When Pt₂SrBa (Pmmn) is calculated with r2SCAN+rVV10, the volume per atom is 27.4 Å³/atom.
We ran r2SCAN+rVV10 on Zr2MoTc (Fm-3m) and found that its volume per atom is 17.9 Å³/atom.
We ran HSE06+D3 on TlScSe2 (R-3m) and found that its volume per atom is 24.7 Å³/atom.
When AgCs (R3̄m) is calculated with r2SCAN+rVV10, the volume per atom is 50.2 Å³/atom.
When OsY₂ (I4/mcm) is calculated with GGA-PBE, the volume per atom is 24.6 Å³/atom.
We ran rev-vdW-DF2 on Zr₂CBr₂ (R3̄m) and found that its volume per atom is 20.0 Å³/atom.
When Th3RuSb3 (I-4m2) is calculated with LDA, the volume per atom is 28.1 Å³/atom.
We ran r²SCAN on TiCuN₂ (P6₃/mmc) and found that its volume per atom is 11.5 Å³/atom.
We ran r²SCAN on SnTi₃LaSb₃ (P3m1) and found that its volume per atom is 25.2 Å³/atom.
We ran r²SCAN on Ga₂NiHf (I4mm) and found that its volume per atom is 15.0 Å³/atom. Measurements on Ga2NiHf (I4mm) find a volume of 15.16 Å³/atom (diffraction).
We ran r²SCAN on InPt₂La₂Ge₂Sb (Immm) and found that its volume per atom is 23.0 Å³/atom.
When ZnNa₂Si₂O₆ (Fdd2) is calculated with r²SCAN, the volume per atom is 12.8 Å³/atom. Experimentally, it has a volume of 12.87 Å³/atom (diffraction).
When zinc antimonite (ZnSb₂O₄) (Pbcn) is calculated with r2SCAN+D4, the volume per atom is 15.3 Å³/atom. Experiment gives ZnSb2O4 (P42/mbc) a volume of 15.28 Å³/atom (diffraction).
When Co₄Th₄Ge₁₂H (Cm) (spin-restricted) is calculated with r²SCAN, the volume per atom is 17.5 Å³/atom.
We ran r²SCAN on rock-salt VH (Fm-3m) and found that its volume per atom is 7.5 Å³/atom.
We ran r2SCAN+rVV10 on WAlGaO₆ (P4̄2₁m) and found that its volume per atom is 9.9 Å³/atom.
We ran r²SCAN on Al₅Th₂TbGe₂ (Cmmm) (spin-restricted) and found that its volume per atom is 21.5 Å³/atom.
We ran rev-vdW-DF2 on TiCaBr₆ (R3) and found that its volume per atom is 30.7 Å³/atom.
We ran r²SCAN on GaCuCl₄ (P222) and found that its volume per atom is 38.4 Å³/atom. Experiment gives GaCuCl4 (P-42c) a volume of 24.90 Å³/atom (288 K, diffraction).
We ran r²SCAN on TaRhMg₂O₆ (R3) and found that its volume per atom is 10.7 Å³/atom.
We ran GGA-PBE on Ba2Au (P-3m1) and found that its volume per atom is 50.5 Å³/atom.
We ran r2SCAN+rVV10 on SrThSb (I4/mmm) and found that its volume per atom is 33.4 Å³/atom.
We ran r²SCAN on cubic antiperovskite K₃OBr and found that its volume per atom is 28.0 Å³/atom.
We ran r2SCAN+rVV10 on GaNaSiTe₄ (I4̄) and found that its volume per atom is 34.7 Å³/atom.
We ran r2SCAN+rVV10 on UHgO₄ (Cmmm) and found that its volume per atom is 15.1 Å³/atom.
We ran r²SCAN on Gd5Ni3 (P-1) and found that its volume per atom is 23.5 Å³/atom.
When ThIrZn (Pnma) is calculated with r²SCAN, the volume per atom is 20.3 Å³/atom.
When TaVO5 (P4/nmm) is calculated with r²SCAN, the volume per atom is 13.2 Å³/atom. When TaVO5 (Pnma) is measured, the volume is 16.19 Å³/atom (diffraction).
When Y₂CaO₄ (Fd3̄m) is calculated with r²SCAN, the volume per atom is 15.8 Å³/atom.
When Bi2CdO4 (R-3m) is calculated with HSE06+D3, the volume per atom is 17.5 Å³/atom. In experiments on Bi2CdO4 (I41/amd), the volume is 17.49 Å³/atom (293 K, diffraction).
When Ir₂CaB₂ (Fddd) is calculated with r²SCAN, the volume per atom is 14.6 Å³/atom. Measurements on Ir2CaB2 (Fddd) find a volume of 14.59 Å³/atom (diffraction).
We ran r²SCAN on La₂SrO₄ (Fd3̄m) and found that its volume per atom is 19.6 Å³/atom.